TaTiSiGe in Pmmm, (001) plane strained biaxially by -4.5%, remaining dimensions unchanged
functional: DFT (PBEsol)
calculated VBM–CBM gap: 0.0 eV

Ti<sub>2</sub>CaPbO<sub>6</sub> in P4/mmm, pressurized to 3 GPa
functional: HSEsol
calculated VBM–CBM gap: 3.3 eV

Ti<sub>3</sub>SrBa<sub>2</sub>O<sub>9</sub> in Cmmm
functional: HSE03
calculated VBM–CBM gap: 2.9 eV

AlLa<sub>3</sub> in Pm-3m, lattice parameters set to La<sub>3</sub>Sn values
functional: PBE+D3(BJ)
calculated VBM–CBM gap: 0.0 eV
experimental value: unstrained AlLa3 (Pm-3m): band gap = 0 eV (a metal, no gap)

PdSb2 in C2/c, -2.4% biaxial strain in the (001) plane
functional: DFT (PBEsol)
calculated VBM–CBM gap: 0.0 eV
experimental value: unstrained PdSb2 (Pa-3): band gap = 0 eV (a metal, no gap)

InGaAl2N4 in Pmm2
functional: HSE06@PBE
calculated VBM–CBM gap: 2.2 eV

rutile PdO<sub>2</sub>, pressurized to 2 GPa
functional: DFT (PBE)
calculated VBM–CBM gap: 0.0 eV

SnZrCa<sub>2</sub>O<sub>6</sub> in P4/mmm
functional: DFT (PBE)
calculated VBM–CBM gap: 2.3 eV